| crystal | symmetry | case | method | remark | result | observed |
|---|---|---|---|---|---|---|
| marcasite-type CrSb2 (010) surface | - | 10.1-Å-thick slab | LDA | - | DOS near E_F (about ±0.2 eV) 0.733 states/eV per atom; spin polarisation near the Fermi level 22.61 %; largest local magnetic moment (spin contribution) 3.365 Bohr magnetons | - |
| WSSe | #164 | atomically thin sheet, 2L | GGA-PBE | - | ionization energy 4.44 eV | - |
| OsSb2 | #58 | - | r²SCAN | - | unit-cell parameter a 5.967 Å; lattice constant b 6.721 Å; c 3.242 Å | a = 5.938, b = 6.696, c = 3.204 Å (298 K, diffraction, on the paper's own axes) |
| rock-salt InN | Fm-3m | (110) surface, 4.9 Å film | revPBE+D3(BJ) | - | calculated VBM–CBM gap 0.00 eV | bulk InN (P63mc): band gap 0.7 eV (approximate) |
| GeSi9 | #160 | As_Si defect (site 4 of 9), 1 of 27 replaced | GGA-PBE | - | unit-cell parameter a 3.888 Å; c 47.55 Å; avg. dopant–NN distance (4 neighbors) 2.454 Å; ΔV/V (per-atom volumes) 0.152 % | - |
| GaInSe2 | #156 | atomically thin sheet, 2L | rev-vdW-DF2 | doubtful | ionization energy 5.93 eV | - |
| Nb2As3P | Cm | (010) surface, 8.3 Å film | rev-vdW-DF2 | doubtful | workfunction 4.67 eV | - |
| TiHfN2 (010) surface | #59 | 8.7-Å-thick slab | r²SCAN | - | mean nearest-neighbour distance 2.119 Å; slab thickness between the outermost nuclei 6.672 Å; closest atom–atom distance 2.047 Å | - |
| SnGe2O6 | C2/c | (001) surface, 10.6 Å film | MACE-MPA-0 (machine-learned potential) | - | surface energy σ 1.23 J/m2 | - |
| Li2PtF6 | P42/mnm | (001) surface, 13.7 Å film | LDA | - | calculated VBM–CBM gap 2.33 eV | - |
| ZnCdO2 (11-20) surface | #160 | 3.4-Å-thick slab | GGA-PBE | - | ionization energy 5.54 eV | - |
| alpha-Bi2Te3 | - | atomically thin sheet, 2L | HSE06@PBE | - | E_vac − E_CBM 4.28 eV | Bi2Te3 (R-3m): electron affinity 5.2 eV |